First-principles data

[RPBE] monoclinic lead(II) metasilicate (P2/c): lattice constant a = 11.687 Å, lattice parameter b = 7.320 Å, cell length c = 13.483 Å, β angle = 119.70 ° [lab value: a = 11.195, b = 7.037 Å (single crystal, single-crystal X-ray diffraction, on the paper's own axes)]
[revPBE+D3] hexagonal Gd5Si3 (P63/mcm): lattice constant a = 8.463 Å, cell length c = 6.193 Å [lab value: a = 8.513, c = 6.421 Å (diffraction)]
[r²SCAN+D4] trigonal iron dibromide (P-3m1): lattice constant a = 3.744 Å, cell length c = 6.255 Å [lab value: a = 3.776, c = 6.227 Å (293 K, diffraction)]
[RPBE] tetragonal LaCoGe3 (I4mm): lattice constant a = 4.400 Å, cell length c = 10.020 Å [lab value: a = 4.351, c = 9.872 Å (tetragonal BaNiSn3 type, 300 K, powder X-ray diffraction)]
[PBE+D3] cubic disodium telluride (Fm-3m): lattice constant a = 7.173 Å [lab value: a = 7.314 Å (diffraction)]
[BEEF-vdW] rock salt rubidium chloride: lattice constant a = 6.764 Å [lab value: a = 6.571 Å (NaCl structure, x-ray diffraction)]
[HSEsol] orthorhombic bismuthyl iodate (Pca21): lattice constant a = 5.575 Å, lattice parameter b = 11.007 Å, cell length c = 5.660 Å [lab value: a = 5.658, b = 11.039, c = 5.748 Å (296 K, diffraction, on the paper's own axes)]
[r²SCAN+D3] rhombohedral nickel sulphide (remark: D3 may have made this false): lattice constant a = 9.452 Å, cell length c = 3.115 Å [lab value: a = 9.616, c = 3.152 Å (millerite, 298 K, X-ray diffraction)]
[vdW-DF2] B2 ruthenium monoaluminide: lattice constant a = 3.057 Å [lab value: a = 2.992 Å (quoted from Fleischer et al.)]
[BLYP] CdI2-type iron diiodide (remark: it relaxed far from the starting structure): lattice constant a = 4.165 Å, cell length c = 11.446 Å [lab value: a = 4.04, c = 6.74 Å (CdI2 type)]
[DFT (PBE)] monoclinic Ba2V4Te3O18 (C2/c) (remark: it relaxed far from the starting structure): lattice constant a = 20.711 Å, lattice parameter b = 5.822 Å, cell length c = 14.862 Å, β angle = 99.54 °
[rVV10] SrHI3O9 (P21/c): lattice constant a = 7.116 Å, lattice parameter b = 16.042 Å, cell length c = 7.400 Å, β angle = 92.99 °
[HSE06 hybrid DFT] RhGa3 (P42/mnm): lattice constant a = 6.483 Å, cell length c = 6.577 Å [lab value: a = 6.481, c = 6.527 Å (powder XRD)]
[r²SCAN+D4] rhombohedral AgBiP2Se6 (R-3): lattice constant a = 6.673 Å, cell length c = 40.329 Å [lab value: a = 6.652, c = 39.615 Å (293 K, diffraction)]
[r2SCAN meta-GGA] phenacite-type dilithium tungstate: lattice constant a = 14.357 Å, cell length c = 9.558 Å [lab value: a = 14.361, c = 9.602 Å (diffraction)]
[LAK] spinel cadmium dichromium tetraoxide: lattice constant a = 8.704 Å [lab value: a = 8.59 Å (spinel)]